Simulation summary

NiWO₄ (nickel tungsten oxide) (P2/c), under 2 GPa
functional: HSE06
highest spin moment of any atom: 1.724 μ_B
experiment: NiWO4 (P2/c): ordered moment 2.25 μB (for Ni, by neutron diffraction, on a single crystal)

TiSnVS₆ (titanium tin vanadium sulfide) (P3̄1c)
functional: rev-vdW-DF2
highest spin moment of any atom: 0.287 μ_B

NiGeF₄ (C2/c)
functional: PBE0
highest spin moment of any atom: 1.790 μ_B

Er2CCl2 (P-3m1)
functional: r2SCAN+D3(BJ)
highest spin moment of any atom: 2.805 μ_B

AgMnZnAsTe₄ (I4̄), using the AgLiMnAsTe₄ cell parameters
functional: PBEsol
highest spin moment of any atom: 4.034 μ_B

BaSrCrSnO₆ (F4̄3m), -3% (001) biaxial strain
functional: MS0
highest spin moment of any atom: 1.855 μ_B

Mo2VSe2Te4 (P3m1), +2% biaxial strain in the (0001) plane
functional: HSE06
highest spin moment of any atom: 1.483 μ_B

SrMnGa3 (Pm-3m)
functional: LDA
highest spin moment of any atom: 0.968 μ_B

Mg2MnIBr5 (Cm), spins alternating (110) planes
functional: vdW-DF2
highest spin moment of any atom: 4.452 μ_B

NdMgPO (R3̄m), -0.8% (112̄0) biaxial strain
functional: PBEsol
highest spin moment of any atom: 2.842 μ_B
total energy per atom referenced to zero strain: 1.191 meV/atom
mean in-plane stress σ_∥ (positive = tensile): -1.189 GPa

FeGe₂F₆ (P1̄)
functional: optPBE-vdW
highest spin moment of any atom: 3.648 μ_B

Rb₃RhO₄ (rubidium rhodium oxide) (I4/mmm), under uniaxial strain of -2% in the [100] direction
functional: HSE06
highest spin moment of any atom: 0.919 μ_B

CuAu-I-type PtMn, +2% (100) biaxial strain
functional: MS-PBEl
highest spin moment of any atom: 3.860 μ_B
experiment: unstrained PtMn (P4/mmm): ordered moment 4.3 μB (for Mn, atomically ordered)

InMnVH₆ (indium manganese vanadium hydride) (P312)
functional: r2SCAN
remark: doubtful: the cell isn't fully relaxed
highest spin moment of any atom: 1.655 μ_B

UPd₂Si₂ (uranium palladium silicide) (I4/mmm), +3.6% (001) biaxial strain
functional: LDA
remark: doubtful: the result may have an error that comes from the set-up or the analysis
highest spin moment of any atom: 1.841 μ_B
experiment: UPd2Si2 (I4/mmm): ordered moment 2.2 μB (for U, give or take 0.1, at 5 K, by neutron diffraction, on a single crystal)

Gd2MoO6 (I-42m), at 8 GPa
functional: PBEsol
highest spin moment of any atom: 6.777 μ_B

CrSBr (Pmmn), using the CrSCl cell parameters
functional: v2-sregTM
highest spin moment of any atom: 2.893 μ_B
experiment: unstrained CrSBr (orthorhombic FeOCl-type, Pmmn): ordered moment 3.09 μB (for Cr, 1.8 K, neutron powder diffraction)

Pb₂MnO₃ (lead manganese oxide) (P3̄m1), using the Ba₂MnO₃ cell parameters
functional: HSE06
highest spin moment of any atom: 4.616 μ_B

CuGeF₆ (P1̄)
functional: PBE0-1/3
highest spin moment of any atom: 0.884 μ_B

Sr2ScRuO6 (P-1), on the lattice of Sr2LaRuO6
functional: HSE06
highest spin moment of any atom: 2.192 μ_B
optical transition energy (median): 7.192 eV
experiment: unstrained Sr2ScRuO6 (P21/c): ordered moment 1.97 μB (for Ru, 3 K, neutron powder diffraction)

CrB-type MnB, +0.8% (010) biaxial strain
functional: LDA
remark: doubtful: the pseudopotential, basis or grid may have caused an error
highest spin moment of any atom: 1.908 μ_B

intermetallic CrPt₂In (P4/mmm)
functional: SCAN
highest spin moment of any atom: 3.706 μ_B

Cu2FeAlO4 (P-3m1)
functional: r2SCAN
remark: doubtful: the run may have ended in a false, metastable or unconverged electronic or spin state
highest spin moment of any atom: 1.022 μ_B

rutile VO2 (P42/mnm), spins up-down-up-down
functional: r2SCAN
remark: doubtful
highest spin moment of any atom: 0.772 μ_B
E − E(FM start): 138.0 meV per V atom

TbInS₂ (terbium indium sulfide) (R3̄m)
functional: HSE06
highest spin moment of any atom: 5.903 μ_B

Ba2LaRuO6 (R-3), +0.8% uniaxial strain along [1-100]
functional: TASK
highest spin moment of any atom: 2.176 μ_B
experiment: unstrained Ba2LaRuO6 (P-1): ordered moment 1.96 μB (powder, for Ru, neutron diffraction)

CaFeF5 (Immm)
functional: PBEsol
remark: doubtful: it relaxed to a cell whose proportions differ from the given one's by over 8%
highest spin moment of any atom: 3.836 μ_B

CaSc₂FeSe₆ (calcium scandium iron selenide) (R3̄)
functional: sX-LDA
highest spin moment of any atom: 4.322 μ_B

KVS₂O₈ (C2/m)
functional: r2SCAN
highest spin moment of any atom: 1.859 μ_B

C₆H₁₆CoN₁₀O₈ (P1̄), +2.4% (001) biaxial strain
functional: r2SCAN0
highest spin moment of any atom: 2.796 μ_B

intermetallic RuAg₂Cu₃ (P3m1), +2.4% (0001) biaxial strain
functional: r2SCAN-L
remark: doubtful
highest spin moment of any atom: 0.994 μ_B

intermetallic Rh₂MnIn (P4/mmm)
functional: HSE06
highest spin moment of any atom: 4.250 μ_B